First-principles data

MgCoO₂ (Cm); PBE; energy of formation -1.65 eV/atom
La2PbSnS6 (P21/c), -1.2% uniaxial strain along [100]; RPBE; density of states within about 0.4 eV of the Fermi level 0.204 states/eV per atom
RbPbI₂Br (Pmmm), at 2 GPa; PBE+D3(BJ); mean electron mass 0.31 m_e
Pd₃Au₃Sn₂ (R3̄m); PBE; density 13.15 g/cm³; mean distance to the nearest neighbour 2.778 Å; lattice constant a 4.596 Å; lattice constant c 23.76 Å; mean distance from the Au site to its first shell of neighbours 3.046 Å
PbOSe (P2₁3); PBEsol; volume 19.3 Å³/atom
EuCo₂Si₂ (I4/mmm), -3% biaxial strain in the (001) plane, other dimensions held; PBE; largest spin moment on one atom 6.386 μB; energy relative to the unstrained cell 28.35 meV/atom; mean in-plane stress, positive in tension -10.41 GPa
wurtzite BAs (P6₃mc); GFN1-xTB (tight binding); volume 13.1 Å³/atom; vs measured: BAs (F-43m): volume 13.63 Å³/atom (diffraction)
ordered Cd₀.₂₅Hg₀.₂₅Zn₀.₅S (P3m1), +2% biaxial strain in the (10-10) plane; LDA; computed band gap 0.45 eV
NbMoCo₆ (P6̄m2); PBEsol; density of states within about 0.2 eV of the Fermi level 0.993 states/eV per atom; largest spin moment on one atom 0.242 μB
Tl3Br2I (P-6m2), -0.5% uniaxial strain along [0001]; PBEsol; mean transverse strain 0.238 %
3C-SiC (F4̄3m), -2% biaxial strain in the (001) plane; PBE+D3; lowest optical phonon at the zone centre (negative if imaginary) 804.6 cm⁻¹
FeNiB₂ (Pmc2₁), +2.25% shear strain between [001] and [010]; PBEsol; computed band gap 0.00 eV